Y3Au2Ag in P4/mmm | HISS+SOC | calculated band gap: 0.00 eV
Rb2H2Te in C2/c, (100) in-plane biaxial strain of +1.6%, no out-of-plane cell relaxation | DD-RSH-CAM (remark: doubtful: the step to a band edge, which was taken from another method's bands, may not hold here) | calculated band gap: 4.87 eV
CaO (burnt lime) in P63/mmc | TASK | calculated band gap: 4.80 eV [lab value: CaO (Fm-3m): band gap 7.03 eV]
CrCl3 in R-3c | DFT (PBEsol) | calculated band gap: 0.91 eV [lab value: CrCl3 (monoclinic layered, C2/m): optical gap 3.1 eV (optical transmission)]
Sc2Te3 (scandium sesquitelluride) in C2/c, pressurized to 4 GPa | HSE06 hybrid DFT (remark: doubtful) | calculated band gap: 0.27 eV
MgZnO2 in R3m, at 6 GPa | HSE06 hybrid DFT | calculated band gap: 3.39 eV [lab value: MgZnO2 (alloy, P63mc): band gap 4.5 eV (film)]
CsLaSeTe in R3m | PBE0 | calculated band gap: 3.08 eV
Ga4SiO8 in C2/m, biaxial ε∥ = +3%, (001) plane | HISS | calculated band gap: 5.30 eV
BeMg2Zn2Te5 in R3m, uniaxially strained by -2.4% along [1-100] | DFT (PBEsol) | calculated band gap: 1.54 eV
Nb2Rh in I4/mcm | r²SCAN+D3(BJ)-ATM | calculated band gap: 0.00 eV
CsLiO2Cl in Cm | HSEsol+SOC | calculated band gap: 0.00 eV
Nb2Se3Te in P-6m2 | HSE06 hybrid DFT | calculated band gap: 0.00 eV
TlInSeCl6 in I-4, -2.4% uniaxial strain along [001] | rev-vdW-DF2 | calculated band gap: 2.12 eV
BaMgIn3 in I4mm | HSEsol | calculated band gap: 0.00 eV
wurtzite gallium monoarsenide in P63mc, biaxial ε∥ = +1.5%, (11-20) plane | HSE06 hybrid DFT | calculated band gap: 0.97 eV [lab value: unstrained GaAs (phase not stated): band gap 1.42 eV (298 K, direct, high purity)]
Bi2O2Se (bismuth oxyselenide) in I4/mmm, pressurized to 2.5 GPa | HSE06 hybrid DFT | calculated band gap: 1.24 eV
Ti3MoN2 in Imma, with the lattice vectors of HfTi3N2 | HSE12+SOC | calculated band gap: 0.00 eV
3R-gallium monoselenide, uniaxially strained by +1.6% along [1-100] | rev-vdW-DF2 (remark: doubtful: two programs disagree under rev-vdW-DF2) | calculated band gap: 0.59 eV [lab value: unstrained GaSe (R3m): band gap 2.0 eV]
MnBi2 in Pnnm, on the lattice of MnSb2 | PBEsol+DMFT | calculated band gap: 0.00 eV
CdZn3S3Te in Cm, uniaxially strained by -1.5% along [100] | HSE06 hybrid DFT | calculated band gap: 1.27 eV
Ag2CuIn in I4/mmm | HSE06 hybrid DFT | calculated band gap: 0.00 eV
Pd3In in R-3m | rev-vdW-DF2 | calculated band gap: 0.00 eV
Pb3SnS2Se2 in Cmmm, pressurized to 2 GPa | optPBE-vdW | calculated band gap: 0.00 eV
delafossite PdCoO2 in R-3m | HISS | calculated band gap: 0.00 eV [lab value: band gap 0 eV (a metal, no gap)]
Ba2GaNbO6 in Fm-3m, -3% biaxial strain in the (111) plane | HSE06 hybrid DFT | calculated band gap: 4.80 eV
CdLa3O in Pm-3m, uniaxially strained by +2% along [110] | HSE06 hybrid DFT | calculated band gap: 0.00 eV
L21 ZrPd2In | HISS | calculated band gap: 0.00 eV [lab value: band gap 0 eV (Heusler, a metal, no gap)]
Sc2GaP in Cmcm, biaxial ε∥ = +1%, (001) plane | DFT-LDA | calculated band gap: 0.00 eV
Nb2O2IBr3 in P1, uniaxially strained by +3% along [010] | HISS | calculated band gap: 2.06 eV
high-pressure delta-divanadium pentoxide | PBE0 | calculated band gap: 3.54 eV [lab value: V2O5 (orthorhombic alpha-V2O5, Pmmn): optical gap 2.47 eV (powder, UV-Vis absorption)]
HfWGe2Si2 in P4mm, with the lattice vectors of NbWGe2Si2 | HSE06 hybrid DFT | calculated band gap: 0.00 eV
SnPt2S2Se4 in Cm | r²SCAN+D3(BJ) | calculated band gap: 0.76 eV